First-principles data

ScIr3B (space group Pm-3m) | r2SCAN, harmonic | lowest optical phonon at Γ (negative if imaginary) by r2SCAN 100 cm⁻¹ | highest phonon at Γ without the LO shift by r2SCAN 630 cm⁻¹ | lowest phonon among the waves that double the cell (negative if imaginary) by r2SCAN 78 cm⁻¹ | most imaginary phonon (negative, or 0 if there is none) by r2SCAN 0 cm⁻¹ | top of the phonon spectrum by r2SCAN 777 cm⁻¹ | mean phonon frequency by r2SCAN 250 cm⁻¹
tetralithium silicate (space group Cm, No. 8) | r2SCAN, harmonic | lowest optical phonon at Γ (negative if imaginary) by r2SCAN 248 cm⁻¹ | highest phonon at Γ without the LO shift by r2SCAN 905 cm⁻¹ | lowest phonon among the waves that double the cell (negative if imaginary) by r2SCAN 116 cm⁻¹ | most imaginary phonon (negative, or 0 if there is none) by r2SCAN 0 cm⁻¹ | top of the phonon spectrum by r2SCAN 1020 cm⁻¹ | mean phonon frequency by r2SCAN 473 cm⁻¹
Ba$_2$SrHf$_2$SnO$_9$ (space group P$\bar{3}$m1, No. 164) | r2SCAN, harmonic | lowest optical phonon at Γ (negative if imaginary) by r2SCAN -23 cm⁻¹ | highest phonon at Γ without the LO shift by r2SCAN 819 cm⁻¹ | lowest phonon among the waves that double the cell (negative if imaginary) by r2SCAN -86 cm⁻¹ | most imaginary phonon (negative, or 0 if there is none) by r2SCAN -86 cm⁻¹ | top of the phonon spectrum by r2SCAN 822 cm⁻¹
TlRa$_2$PaO$_6$ (space group R$\bar{3}$, No. 148) | r2SCAN, harmonic | lowest optical phonon at Γ (negative if imaginary) by r2SCAN 8 cm⁻¹ | highest phonon at Γ without the LO shift by r2SCAN 697 cm⁻¹ | lowest phonon among the waves that double the cell (negative if imaginary) by r2SCAN 44 cm⁻¹ | most imaginary phonon (negative, or 0 if there is none) by r2SCAN 0 cm⁻¹ | top of the phonon spectrum by r2SCAN 697 cm⁻¹ | mean phonon frequency by r2SCAN 226 cm⁻¹
SrCa(CO$_3$)$_2$ (space group R$\bar{3}$, No. 148) | r2SCAN, harmonic | lowest optical phonon at Γ (negative if imaginary) by r2SCAN 48 cm⁻¹ | highest phonon at Γ without the LO shift by r2SCAN 1442 cm⁻¹ | lowest phonon among the waves that double the cell (negative if imaginary) by r2SCAN -51 cm⁻¹ | most imaginary phonon (negative, or 0 if there is none) by r2SCAN -51 cm⁻¹ | top of the phonon spectrum by r2SCAN 1553 cm⁻¹
lithium metaborate (space group I$\bar{4}$2d, No. 122) | r2SCAN, harmonic | lowest optical phonon at Γ (negative if imaginary) by r2SCAN 307 cm⁻¹ | highest phonon at Γ without the LO shift by r2SCAN 969 cm⁻¹ | lowest phonon among the waves that double the cell (negative if imaginary) by r2SCAN 158 cm⁻¹ | most imaginary phonon (negative, or 0 if there is none) by r2SCAN 0 cm⁻¹ | top of the phonon spectrum by r2SCAN 1211 cm⁻¹ | mean phonon frequency by r2SCAN 613 cm⁻¹
LiTaOCl$_4$ (space group I$\bar{4}$, No. 82) | r2SCAN+rVV10, harmonic | lowest optical phonon at Γ (negative if imaginary) by r2SCAN -68 cm⁻¹ | highest phonon at Γ without the LO shift by r2SCAN 424 cm⁻¹ | lowest phonon among the waves that double the cell (negative if imaginary) by r2SCAN -62 cm⁻¹ | most imaginary phonon (negative, or 0 if there is none) by r2SCAN -68 cm⁻¹ | top of the phonon spectrum by r2SCAN 922 cm⁻¹
palladous bromide (space group C2/m, No. 12) | r2SCAN+rVV10, harmonic | lowest optical phonon at Γ (negative if imaginary) by r2SCAN 33 cm⁻¹ | highest phonon at Γ without the LO shift by r2SCAN 249 cm⁻¹ | lowest phonon among the waves that double the cell (negative if imaginary) by r2SCAN 11 cm⁻¹ | most imaginary phonon (negative, or 0 if there is none) by r2SCAN 0 cm⁻¹ | top of the phonon spectrum by r2SCAN 265 cm⁻¹ | mean phonon frequency by r2SCAN 133 cm⁻¹
oxovanadium(V) phosphate (space group P4/nmm, No. 129) | r2SCAN+rVV10, harmonic | lowest optical phonon at Γ (negative if imaginary) by r2SCAN -43 cm⁻¹ | highest phonon at Γ without the LO shift by r2SCAN 1136 cm⁻¹ | lowest phonon among the waves that double the cell (negative if imaginary) by r2SCAN 68 cm⁻¹ | most imaginary phonon (negative, or 0 if there is none) by r2SCAN -43 cm⁻¹ | top of the phonon spectrum by r2SCAN 1183 cm⁻¹
TlTaB$_2$O$_6$ (space group Pmn2$_1$, No. 31) | r2SCAN, harmonic | lowest optical phonon at Γ (negative if imaginary) by r2SCAN -17 cm⁻¹ | highest phonon at Γ without the LO shift by r2SCAN 1510 cm⁻¹ | lowest phonon among the waves that double the cell (negative if imaginary) by r2SCAN -46 cm⁻¹ | most imaginary phonon (negative, or 0 if there is none) by r2SCAN -46 cm⁻¹ | top of the phonon spectrum by r2SCAN 1523 cm⁻¹
B2 ScPt (space group Pm-3m) | r2SCAN, harmonic | lowest optical phonon at Γ (negative if imaginary) by r2SCAN 160 cm⁻¹ | highest phonon at Γ without the LO shift by r2SCAN 160 cm⁻¹ | lowest phonon among the waves that double the cell (negative if imaginary) by r2SCAN 20 cm⁻¹ | most imaginary phonon (negative, or 0 if there is none) by r2SCAN 0 cm⁻¹ | top of the phonon spectrum by r2SCAN 295 cm⁻¹ | mean phonon frequency by r2SCAN 128 cm⁻¹
La2U2O9 (space group P-3m1) | r2SCAN, harmonic | lowest optical phonon at Γ (negative if imaginary) by r2SCAN 56 cm⁻¹ | highest phonon at Γ without the LO shift by r2SCAN 746 cm⁻¹ | lowest phonon among the waves that double the cell (negative if imaginary) by r2SCAN 32 cm⁻¹ | most imaginary phonon (negative, or 0 if there is none) by r2SCAN 0 cm⁻¹ | top of the phonon spectrum by r2SCAN 800 cm⁻¹ | mean phonon frequency by r2SCAN 307 cm⁻¹
tetragonal barium metatitanate | r2SCAN, harmonic | lowest optical phonon at Γ (negative if imaginary) by r2SCAN -130 cm⁻¹ | highest phonon at Γ without the LO shift by r2SCAN 550 cm⁻¹ | lowest phonon among the waves that double the cell (negative if imaginary) by r2SCAN -110 cm⁻¹ | most imaginary phonon (negative, or 0 if there is none) by r2SCAN -130 cm⁻¹ | top of the phonon spectrum by r2SCAN 779 cm⁻¹; vs observed: highest zone-centre phonon 515 cm⁻¹ (single crystal, Raman)
La3SiO (space group Pm-3m), at: R | r2SCAN, harmonic | lowest optical phonon at Γ (negative if imaginary) by r2SCAN 95 cm⁻¹ | highest phonon at Γ without the LO shift by r2SCAN 389 cm⁻¹ | lowest phonon among the waves that double the cell (negative if imaginary) by r2SCAN -35 cm⁻¹ | most imaginary phonon (negative, or 0 if there is none) by r2SCAN -35 cm⁻¹ | top of the phonon spectrum by r2SCAN 404 cm⁻¹ | lowest phonon at R (negative if imaginary) by r2SCAN 30 cm⁻¹
BaPa$_2$O$_6$ (space group P4/mmm, No. 123) | r2SCAN, harmonic | lowest optical phonon at Γ (negative if imaginary) by r2SCAN 74 cm⁻¹ | highest phonon at Γ without the LO shift by r2SCAN 731 cm⁻¹ | lowest phonon among the waves that double the cell (negative if imaginary) by r2SCAN 23 cm⁻¹ | most imaginary phonon (negative, or 0 if there is none) by r2SCAN 0 cm⁻¹ | top of the phonon spectrum by r2SCAN 816 cm⁻¹ | mean phonon frequency by r2SCAN 258 cm⁻¹
Li$_{10}$Cu$_2$BN$_5$ (space group R$\bar{3}$m, No. 166) | r2SCAN, harmonic | lowest optical phonon at Γ (negative if imaginary) by r2SCAN 74 cm⁻¹ | highest phonon at Γ without the LO shift by r2SCAN 1735 cm⁻¹ | lowest phonon among the waves that double the cell (negative if imaginary) by r2SCAN -77 cm⁻¹ | top of the phonon spectrum by r2SCAN 1743 cm⁻¹